Simulation summary

With rVV10, we obtain for PdLi2Br6 in P-31m a volume of 25.5 Å3/atom.

With GGA-PBEsol, we obtain for Cu4BaAs2 in R-3m a volume of 17.3 Å3/atom. Experimentally, Cu4BaAs2 (R-3m) has a volume of 18.09 Å³/atom (diffraction).

Calculations on HfZr3Al2 in P-3m1 with LDA yield a volume of 19.2 Å3/atom.

With rMS-RPBEl, we obtain for CdMg2CaSe4 in I4/mmm a volume of 23.5 Å3/atom.

Calculations on Hf2S3Te in C2/m with rVV10 yield a volume of 25.0 Å3/atom.

Calculations on HfNi in P31m with GGA-PBEsol yield a volume of 15.4 Å3/atom.

With r2SCAN+D3(BJ), we obtain for Sb2SSeTe in C2/m a volume of 28.1 Å3/atom.

Calculations on Cr2Ti2N3 in Fmmm with GGA-PBEsol yield a volume of 9.4 Å3/atom.